Experiment gives BaMn2P2 (I4/mmm) an ordered moment of 4.2 μB (ThCr2Si2-type tetragonal, powder, for Mn, neutron diffraction). HSEsol predicts that BaMn2P2 (space group I4/mmm) has a spin moment of Mn of 4.01 μB. rev-vdW-DF2 gives Ba2HgS5 (space group No. 62) a computed least direct gap of 1.57 eV. When LaIr3 (R-3m) is measured, a = 5.32, c = 26.34 Å (rhombohedral PuNi3 type, hexagonal setting, diffraction). DFT-r2SCAN gives LaIr3 (space group R-3m) a lattice constant a of 5.391 Å and a lattice constant c of 26.597 Å. In the lab, PbO2 (P42/mnm) shows a formation enthalpy of -276.65 kJ/mol (298 K). MS2 gives rutile PbO2 a formation energy of -0.8 eV per atom. DFT-r2SCAN predicts that BeAl6O10 (space group No. 14) has a volume of 9 Å³ per atom. Experimentally, TbN (Fm-3m) has a bulk modulus of 176 GPa (high-pressure X-ray powder diffraction to 43 GPa). AM05 gives NaCl-type TbN a bulk modulus of 171 GPa. Experiment gives ZnWO4 (P2/c) a = 4.68, b = 5.712, c = 4.933 Å (wolframite, powder x-ray diffraction, on the paper's own axes). MS2 gives ZnWO4 (space group No. 13) a lattice constant a of 4.667 Å, a lattice constant b of 5.718 Å, a lattice constant c of 4.897 Å and a cell angle β of 90.77 degrees. DFT-HSE06 predicts that trirutile CoTa2O6 (on the r2SCAN+D4 structure) (remark: on the structure from r²SCAN+D4, of the electrons alone, at long wavelengths) has a refractive index of 2.20 and a birefringence of 0.0798. DD-r2SCANH with spin-orbit coupling predicts that vacancy-ordered double perovskite Rb2SnBr6 (on the r2SCAN+rVV10 structure) has a computed band gap of 3.4 eV. DFT-HSE06 gives tetragonal CsAuBr3 perovskite a volume of 37 Å³ per atom. revPBE+D3 predicts that Sc5Ge3 (space group P63/mcm) has a volume of 19 Å³ per atom. When TlBr (Pm-3m) is measured, the formation enthalpy is -172.7 kJ/mol (298 K). revTPSS predicts that CsCl-type TlBr (space group Pm-3m) has a formation energy of -0.8 eV per atom. As measured, Y3Sc2Al3O12 (Ia-3d) has a band gap of 6.0 eV (garnet, 298 K). B3LYP gives Y3Sc2Al3O12 (space group No. 230) a computed least direct gap of 6.38 eV. DFT-PBEsol predicts that GdAl2 (space group No. 227) has a spin moment of Gd of 7.16 μB. When ZrCo (Pm-3m) is measured, the volume is 16.09 Å³/atom (diffraction). DFT-PBEsol predicts that B2 ZrCo has a volume of 15 Å³ per atom. G0W0 from HSE06 gives Cs2SnI6 (space group No. 225) (on the r2SCAN+rVV10 structure) a computed band gap of 1.8 eV. B3LYP predicts that WB4 (space group P63/mmc) has a lattice constant a of 2.970 Å and a lattice constant c of 10.957 Å. Measurements on InF3 (R-3c) find a cohesive energy of 4.31 eV per atom (heats of formation). DFT-r2SCAN predicts that InF3 (space group R-3c) has a cohesive energy of 4.06 eV per atom. In the lab, Co2FeGa (Fm-3m) shows a volume of 11.80 Å³/atom (diffraction). BEEF-vdW predicts that full-Heusler Co2FeGa has a volume of 12 Å³ per atom. BLYP gives Ti2CS (space group No. 194) a formation energy of -1.2 eV per atom. DFT-r2SCAN predicts that LaOs2 (space group No. 194) has a cohesive energy of 6.78 eV per atom. optB88-vdW gives EuZn2P2 (space group No. 164) a longitudinal speed of sound of 4.62 km/s, a transverse speed of sound of 2.66 km/s and a Debye temperature of 323 K. PBEsol-1/2 gives BaB6 (space group Pm-3m) (on the r2SCAN structure) a computed band gap of 1.2 eV. r2SCAN+D4 gives CaGeO3 perovskite (space group No. 62) an elastic constant C33 of 352 GPa, an elastic constant C44 of 135 GPa and an elastic constant C66 of 152 GPa. As measured, Bi12SiO20 (I23) has a bulk modulus of 63 GPa (powder, synchrotron X-ray diffraction under pressure). revPBE gives Bi12SiO20 (space group No. 197) a bulk modulus of 40 GPa. PBE+D3 predicts that LiMgVO4 (space group Cmcm) has an electronic permittivity of 3.61. When Cs2CdGe3Se8 (P212121) is measured, a = 7.705, b = 12.682, c = 17.821 Å (293 K, diffraction, on the paper's own axes). DFT-HSE06 gives Cs2CdGe3Se8 (space group No. 19) a lattice constant a of 7.845 Å, a lattice constant b of 13.757 Å and a lattice constant c of 17.982 Å. DFT (LDA) gives CaZn2 (space group No. 74) an elastic constant C33 of 84.1 GPa, an elastic constant C44 of 24.6 GPa and an elastic constant C66 of 17.7 GPa. r2SCAN+D4 predicts that Ru2Ge3 (space group P-4c2) has a formation energy of -0.3 eV per atom. revPBE+D3 gives HfNiSn half-Heusler an elastic constant C33 of 264 GPa, an elastic constant C44 of 80.1 GPa and an elastic constant C66 of 80.1 GPa. In the lab, V2O5 (Pmmn) shows a = 3.564, b = 11.512, c = 4.368 Å (292 K, diffraction, on the paper's own axes). rev-vdW-DF2 gives alpha-V2O5 (space group Pmmn) a lattice constant a of 3.546 Å, a lattice constant b of 11.617 Å and a lattice constant c of 4.350 Å. In the lab, CeO2 (Fm-3m) shows a = 5.411 Å (fluorite, powder, after six TPR/OSC redox cycles, XRD). optB88-vdW gives ceria (CeO2) (space group No. 225) a lattice constant a of 5.464 Å.